According to CHGNet 0.3.0 (machine-learned potential), NiCu₂Zn [P4/mmm] (uniaxially strained by -0.8% along [110]) has a volume of 11.9 Å³ per atom. In experiments on unstrained NiCu2Zn (P4/mmm), the volume is 12.01 Å³/atom (diffraction).

At the rev-vdW-DF2 level, PbSnO₂ [P4mm] shows a volume of 19.0 Å³ per atom.

According to DFT (r2SCAN), open-framework Si (Si24) [Cmcm] (biaxial ε_∥ = -2.25%, (001) plane) has a volume of 21.1 Å³ per atom. When unstrained Si (Fd-3m) is measured, the volume is 20.02 Å³/atom (300 K, diffraction).

At the PBEsol+D3(BJ) level, GeO₂ [I4̄m2] shows a volume of 16.5 Å³ per atom. In experiments on GeO2 (P42/mnm), the volume is 9.26 Å³/atom (diffraction).

At the DFT (LDA) level, Ag₃Sb [Pm3̄m] (10 GPa) shows a volume of 16.7 Å³ per atom. Experiment gives Ag3Sb (Pmm2) at ambient pressure a volume of 18.93 Å³/atom (diffraction).

According to PET-MAD-S 1.6+D3(BJ) (machine-learned potential), Hg₇S₄Se₃ [R3m] has a volume of 27.2 Å³ per atom.

At the DFT (r2SCAN) level, Ba₃SnTi₂O₉ [Cmm2] shows a volume of 13.4 Å³ per atom.

At the DFT-PBEsol level, NbN [I4₁md] shows a volume of 10.7 Å³ per atom. When NbN (Fm-3m) is measured, the volume is 10.57 Å³/atom (diffraction).

At the DFT-PBEsol level, Ge₂N₂O [Cmc2₁] shows a volume of 14.0 Å³ per atom. When it is measured, the volume is 13.68 Å³/atom (diffraction).

At the PET-MAD-S 1.6 (machine-learned potential) level, Cd₃HgZn₂S₆ [P3m1] shows a volume of 23.5 Å³ per atom.

At the DFT-PBE level, Ni4SiGe3 [Pm] (-2% biaxial strain in the (001) plane) shows a volume of 13.1 Å³ per atom.

According to PET-OMAD-S (machine-learned potential), HfSi5Ge5C [Cm] has a volume of 20.0 Å³ per atom.

According to vdW-DF2, B₂NSb [P6̄m2] (remark: doubtful: it relaxed to a cell whose proportions differ from the given one's by over 8%) has a volume of 18.8 Å³ per atom.

At the DFT (LDA) level, PbGe2C [P3m1] (at 6 GPa) shows a volume of 17.5 Å³ per atom.

According to SevenNet-l3i5 (machine-learned potential), In₄AlGaN₆ [Cm] has a volume of 14.3 Å³ per atom.

At the DFT-PBE level, RhAl₃ [Pm3̄m] shows a volume of 14.5 Å³ per atom.

At the DFT-PBEsol level, MgCu2-type ScNi₂ shows a volume of 13.2 Å³ per atom. Experimentally, it has a volume of 13.84 Å³/atom (diffraction).

At the GFN1-xTB (tight binding) level, NbMoS₃Se [P3m1] (2 GPa) shows a volume of 16.8 Å³ per atom.

According to PET-OMat-S (machine-learned potential), Cu₆InBi [Pmm2] (biaxial ε_∥ = +1.2%, (001) plane) has a volume of 15.4 Å³ per atom.

At the PET-OMat-S (machine-learned potential) level, NaAgSc2Te2Se2 [P4/mmm] shows a volume of 24.2 Å³ per atom.

At the DFT-PBEsol level, HfTa₂NbC₄ [I4/mmm] (biaxial ε_∥ = +1.5%, (110) plane) shows a volume of 11.5 Å³ per atom.

According to DFT-PBE, CdZn3S2Se2 [P3m1] (+1.2% uniaxial strain along [1-100]) has a volume of 23.3 Å³ per atom.

At the DFT (LDA) level, ordered Ga₀.₅Al₀.₅N [P3m1] (uniaxially strained by +1% along [0001]) shows a volume of 10.8 Å³ per atom.

According to RPBE, Li₆SnWS₈ [P4̄2m] has a volume of 30.2 Å³ per atom.